Computed values

CoNi2Si6 in Immm, +2% uniaxial strain along [010] by r2SCAN+rVV10 -> theoretical electronic band gap 0.00 eV
FeO in #166 by DFT-PBEsol (remark: doubtful) -> theoretical electronic band gap 0.00 eV
ordered Mg₀.₁₂₅Zn₀.₈₇₅Te in #6, uniaxial ε_[100] = +2.4%, ε⊥ = 0 by DFT-PBEsol -> theoretical electronic band gap 1.14 eV
Ca2TiSnO6 in R3m, on the lattice of Pb2TiSnO6 by DFT (r2SCAN) -> theoretical electronic band gap 3.05 eV
6R-PbI₂ by DFT (LDA) -> theoretical electronic band gap 1.93 eV; vs experiment: PbI2 (P-3m1): band gap 2.55 eV (a direct gap, at about 4 K, from the exciton series)
AgNO₃ in #167 by GW (G0W0 from PBE) -> theoretical electronic band gap 3.39 eV
SnMoS₄ in #156 by DFT (r2SCAN) -> theoretical electronic band gap 0.00 eV
CuPt-ordered InGaAs2 in R3m, +1.2% biaxial strain in the (0001) plane by DFT-PBE (remark: doubtful: so small a gap may close between the k-points) -> theoretical electronic band gap 0.02 eV; vs experiment: unstrained Ga0.5In0.5As (alloy, F-43m): band gap 0.81 eV
WO₃ in #63 by DFT (LDA) -> theoretical electronic band gap 0.95 eV; vs experiment: WO3 (P21/c): band gap 2.7 eV (n-type)
NiCoB2 in Pmn21 by WC -> theoretical electronic band gap 0.00 eV
InGaTe2, sheet by HSE06@PBE -> theoretical electronic band gap 2.04 eV
MgTa2O6 in P42/mnm by PW91 -> theoretical electronic band gap 2.98 eV; vs experiment: optical gap 4.28 eV (at an unstated temperature, from the absorption edge in transmission, on a single crystal)
ZrWPBr in Pmm2 by optB88-vdW -> theoretical electronic band gap 0.00 eV
NbVO₅ in #8, (001) in-plane biaxial strain of -1.5% by LAK -> theoretical electronic band gap 2.28 eV
ordered Na₀.₅Li₀.₅TaO₂ in #164, (0001) in-plane biaxial strain of +1.6% by GW (G0W0 from PBE) -> theoretical electronic band gap 1.91 eV
LaBiAl2O6 in R32, +2% biaxial strain in the (0001) plane by DFT-PBEsol -> theoretical electronic band gap 2.58 eV
ordered Hf₀.₅Ti₀.₅Si₂ in #12 by DFT-PBE -> theoretical electronic band gap 0.00 eV
ScSn₂NbO₆ in #38 by r2SCAN0 -> theoretical electronic band gap 4.24 eV
Sn₃Se₄Te₂ in #164, +2% biaxial strain parallel to (0001), zero out-of-plane strain by PBE+D3(BJ) -> theoretical electronic band gap 0.00 eV
ordered Mg₀.₂₅Cd₀.₇₅S in #6, keeping the MgZn₃S₄ lattice by HSE06@PBE -> theoretical electronic band gap 2.74 eV
ordered Cs₀.₅Rb₁.₅Se₃ in #8, -4.5% biaxial strain parallel to (001), zero out-of-plane strain by DFT-PBEsol -> theoretical electronic band gap 0.67 eV
zinc blende ZnS in #216, (110) in-plane biaxial strain of -0.75% by GLLB-SC -> theoretical electronic band gap 3.75 eV; vs experiment: unstrained ZnS (cubic, F-43m): band gap 3.8 eV (single crystal)
Cu₄OCl₂ in #139, at p = 6 GPa by GFN1-xTB (tight binding) (remark: doubtful: it relaxed to a cell whose proportions differ from the given one's by over 8%) -> theoretical electronic band gap 0.47 eV
TiGeO₄ in #65 by GW (G0W0 from PBEsol) -> theoretical electronic band gap 2.96 eV